r²SCAN+rVV10 predicts that tetragonal Ga4SnSb2Se (I-42m, tetragonal) has a formation energy of -0.22 eV atom⁻¹. r²SCAN+rVV10 predicts that rock salt YP (Fm-3m, cubic) has a shear modulus of 65 GPa and an E-modulus of 159 GPa. r2SCAN meta-GGA predicts that rhombohedral MgRuF6 (R-3, rhombohedral) (remark: the magnetic order is undecided) has a maximum magnetic moment on an individual atom of 1.19 Bohr magnetons, a saturation magnetization of 0.00 T and an energy of the lowest non-ferromagnetic order relative to the ferromagnetic state of 0.0 meV per magnetic atom. r2SCAN meta-GGA predicts that spinel Na2MoO4 has a compression modulus of 60 GPa. TASK gives Li3HoP2 (P-3m1) (remark: 4f levels left out) a computed energy gap of 1.07 eV. r2SCAN meta-GGA gives KGaTe2 (I4/mcm) a computed energy gap of 1.02 eV. r2SCAN meta-GGA gives rhombohedral PrAlO3 a volume of 10.8 Å3/atom. In experiments on PrAlO3 (R-3c), the volume is 10.78 Å³/atom (diffraction). r²SCAN, for the best-conducting or the mean polarisation predicts that cubic Li2NiIn (F-43m, cubic) has a lowest plasmon energy (best-conducting or mean polarization) of 4.07 eV. r²SCAN+rVV10 gives a (103)-oriented surface of orthorhombic LiSn2Te3 (Immm, orthorhombic) an E_surf of 0.33 J/m². r2SCAN meta-GGA gives rhombohedral Y2Fe17 a shear modulus of 73 GPa and an E-modulus of 186 GPa. r2SCAN meta-GGA predicts that ScCo2Sn (Fm-3m) has a maximum magnetic moment on an individual atom of 1.31 Bohr magnetons, a saturation magnetization of 0.00 T, a magnitude of the spin polarisation P at the Fermi energy of 0.00 % and an energy of the lowest non-ferromagnetic order relative to the ferromagnetic state of -57 meV per magnetic atom. Experiment gives it an ordered moment of 0.55 μB (for Co, magnetization at 5 K) and a saturation moment per atom of 0.255 μB (at 4.2 or 5 K). Meep, on r²SCAN+rVV10 with the gap of HSE06 predicts that Cs2TeO4 (Pnma) has a flat-lens zone efficiency at λ = 532 nm of 13.6 %.